Calculated properties

According to GGA-PBEsol, a neutral Mo vacancy (next to 8 Mo) in TaMo2 (P-3m1) (36-atom cell, Mo-rich) has an E_form of 4.70 eV. According to PBEsol+SOC, the tetragonal CrNi5 (110) surface (P4/mmm) (5.2 Å thick) (remark: doubtful) has a net spin moment of 0.56 μB per atom. According to r²SCAN, a substitutional Hf impurity at the Zr site (7-fold site) in hexagonal Zr5Sn4 (P63/mcm) (1 out of 20) has an a-axis length of 8.810 Å, a unit cell dimension c of 5.968 Å, an average distance from the dopant site to its 7 nearest neighbors of 3.002 Å and a relative change in mean atomic volume of -0.160 %. According to AM05, Bi substituting for Ga in wurtzite GaAs (P63mc) (1 in 18) (remark: doubtful: it includes the strain energy of another functional's geometry) has a substitution energy of 2.02 eV. At the HSE level, monoclinic Y4CuIn (P21/m) shows a mean density of states in a window of roughly ±0.4 eV centred on E_F of 0.635 states/eV per atom. According to r²SCAN, orthorhombic K2SiAs2 (Ibam) has a cell volume per atom of 29.7 Å³/atom. According to r²SCAN, the hexagonal Sc3IrGa5 (10-10) surface (P-62m) (11.4 Å thick) has an E_surf of 1.61 J/m2. At the SCAN+rVV10 level, the (11-20) surface of AlBN2 (R3m) (5.7 Å film) shows an ionization potential of 5.54 eV. According to r2SCAN+rVV10, the (100) surface of SrCo2GeN (Cmcm) (7.8 Å film) has an E_surf of 1.76 J/m2. At the HSE level, the monoclinic Cs3IrF6 (010) surface (C2/m) (12.8 Å thick) shows an ionization potential of 4.68 eV. According to PET-MAD-S 1.6+D3(BJ) (machine-learned potential), the (100) surface of AuInTe2 (P21) (13.7 Å film) has an E_surf of 0.24 J/m2. In experiments on Li3TaO4 (alloy, Fm-3m), the band gap is 4.65 eV. At the HSE level, monoclinic Li3TaO4 (P2/c) shows a calculated largest energy gap near the Fermi level of 6.047 eV and a calculated E_LUMO − E_HOMO of 6.047 eV.